Calculated properties

Compound; Space group; System; Theory; Result; experimental value
AlMoWCu; F-43m; -; PBE; cell volume per atom 14.9 Å^3/atom; -
SnSrLi₂S₄; I-42m; under an applied pressure of 3 GPa; optB88-vdW; calculated E_gap 2.39 eV; SnSrLi2S4 (I-42m) at ambient pressure: optical gap 3.1 eV (at an unstated temperature, from the absorption edge)
ordered Ge₀.₅Si₀.₅O₂; P2; -; PBEsol; "mass per unit volume 3.448 g/cm³; mean distance to the closest neighbouring atom 1.661 Å; lattice parameter a 5.544 Å; cell length b 4.960 Å; length of lattice vector c 8.655 Å; conventional-cell β 90.07 deg"; -
zinc-blende indium monophosphide; F-43m; -; GFN1-xTB (tight binding); cell volume per atom 26.7 Å^3/atom; volume 25.03 Å³/atom (diffraction)
marcasite ferrous disulfide; Pnnm; under biaxial strain of +3% in the (001) plane, other dimensions fixed; PBE; "energy relative to the unstrained structure 25.39 meV/atom; average in-plane normal stress (+ tensile, − compressive) 9.489 GPa"; -
SnPbBa₂O₆; Fm-3m; -; PBE0; calculated E_gap 1.05 eV; -
Ge₃Si₂C₃; Pm; +1.6% (100) biaxial strain; PBEsol; "lattice parameter a 4.766 Å; cell length b 3.403 Å; length of lattice vector c 6.901 Å; mass per unit volume 4.601 g/cm³; mean distance to the closest neighbouring atom 1.865 Å; shortest bond length from C to its first coordination sphere 1.552 Å"; -
NiTiGe₂Si₂; C2; -; r²SCAN; DOS near EF (about ±0.2 eV) 0.527 states/eV per atom; -